{"formula": "hexagonal CoTiSi", "sg": "P-62m", "xc": "r2SCAN+SOC", "density of states within about 0.4 eV of the Fermi level [states/eV per atom]": 0.625}
{"formula": "AsP", "case": "Pb_As in a sheet, 1/16 substitution", "xc": "r2SCAN", "lattice constant a [Å]": 3.446, "lattice constant b [Å]": 5.936, "height between the outermost atoms [Å]": 2.026, "mean distance from the doped site to its 3 nearest neighbours [Å]": 2.812, "change in area per atom [%]": 0.490}
{"formula": "hexagonal TaMoS2Se2", "sg": "P-6m2", "case": "V_S (q = 0), 24-atom supercell, elemental reference states", "xc": "r2SCAN+D3(BJ)", "defect formation energy [eV]": 3.02}
{"formula": "3R β-CuCNS", "case": "Ge_C, 1/13 substitution", "xc": "M06-2X", "remark": "doubtful", "calculated widest gap near the Fermi level [eV]": 4.082, "lab value": "undoped CuCNS (beta, hexagonal (rhombohedral), R3m): band gap 3.6 eV (powder, UV-visible absorption)"}
{"formula": "YSc2Cu", "sg": "Cmcm", "case": "(110) surface, 8.5 Å film", "xc": "PBEsol", "work function [eV]": 3.33}
{"formula": "monoclinic AlIn4ScN6", "sg": "C2", "case": "V_N (q = 0) (next to 3 In and 1 Sc), supercell size: 36 atoms", "xc": "r2SCAN", "net spin moment of the cell [μB]": 1, "largest spin moment on one atom [μB]": 0.085}
{"formula": "tetragonal CrK2FrO4", "sg": "I-42m", "xc": "HSE06", "calculated band gap [eV]": 2.20}
{"formula": "V2RhC", "sg": "R3m", "case": "(11-20) surface, 4.3 Å film", "xc": "BEEF-vdW", "calculated band gap [eV]": 0.00}
{"formula": "Pu2BiSb", "sg": "P4/mmm", "xc": "HSE06", "density of states within about 0.4 eV of the Fermi level [states/eV per atom]": 0.649, "spin polarisation near the Fermi level [%]": 82.60, "largest spin moment on one atom [μB]": 5.015}
{"formula": "monoclinic ZrSnGe2O7", "sg": "C2", "case": "V_O (q = 0) (site 3 of 4), 33-atom supercell, elemental reference states", "xc": "LDA", "remark": "doubtful: it includes the strain energy of another functional's geometry", "defect formation energy [eV]": 4.18}
{"formula": "orthorhombic Cd2Pd3Ag3", "sg": "Fmmm", "xc": "SevenNet-l3i5 (machine-learned potential)", "volume [Å³/atom]": 17.4}
{"formula": "(001)-oriented tetragonal SnS surface", "sg": "P4/nmm", "case": "11.5 Å thick film", "xc": "PBEsol", "remark": "doubtful: the reference from which the result counts may be unsound", "surface energy [J/m2]": 0.13}
{"formula": "orthorhombic Sr4STe2Se", "sg": "Cmmm", "xc": "HSEsol", "calculated band gap [eV]": 2.59}
{"formula": "AuAl7", "sg": "Fm-3m", "case": "In substituting for Al (next to 12 Al), 1 in 56", "xc": "r2SCAN", "remark": "doubtful", "density of states within about 0.4 eV of the Fermi level [states/eV per atom]": 0.342}
{"formula": "SnW2Te2S2Se2", "case": "free-standing 2D crystal", "xc": "HSEsol", "calculated band gap [eV]": 0.00}
{"formula": "(010)-oriented orthorhombic Al3Ga2As3Sb2 surface", "sg": "Imm2", "case": "8.3 Å thick film", "xc": "HSE06", "calculated smallest direct gap [eV]": 1.522}
{"formula": "trigonal VCr4Te8", "sg": "P-3m1", "xc": "LDA", "density of states within about 0.4 eV of the Fermi level [states/eV per atom]": 0.647, "spin polarisation near the Fermi level [%]": 68.17, "largest spin moment on one atom [μB]": 3.019}
{"formula": "monoclinic Zn5Au2Pd", "sg": "C2/m", "case": "Ni_Pd, 1/4 substitution", "xc": "N12", "remark": "doubtful: it includes the strain energy of another functional's geometry", "substitution energy [eV]": 0.76}
{"formula": "(100)-oriented tetragonal TiSiSb surface", "sg": "P4/nmm", "case": "5.4 Å thick film", "xc": "r2SCAN", "density of states within about 0.2 eV of the Fermi level [states/eV per atom]": 0.716}
{"formula": "Cu2ZrF8", "sg": "I422", "case": "(101) surface, 9.4 Å film", "xc": "PBEsol", "electron affinity [eV]": 7.50}
{"formula": "(101)-oriented tetragonal NiPt4V5 surface", "sg": "P4/mmm", "case": "10.5 Å thick film", "xc": "r2SCAN", "surface energy [J/m2]": 2.80}
{"formula": "orthorhombic MnCs2Se2", "sg": "Ibam", "xc": "HSE06", "remark": "not the ground state", "calculated widest gap near the Fermi level [eV]": 2.728, "calculated gap between filled and empty levels [eV]": 2.728, "largest spin moment on one atom [μB]": 4.472}
{"formula": "La2FeSnO6", "sg": "R-3", "case": "neutral Sn vacancy, 40-atom cell, from the pure elements", "xc": "r2SCAN+rVV10", "remark": "not the ground state", "defect formation energy [eV]": 0.40}
{"formula": "Pt3Ru", "case": "thin (110)-oriented layer, parent-cubic {100} orientation, thickness of about 10 Å, with replacement of the outermost platinum by palladium", "xc": "r2SCAN", "remark": "doubtful", "work function [eV]": 4.87}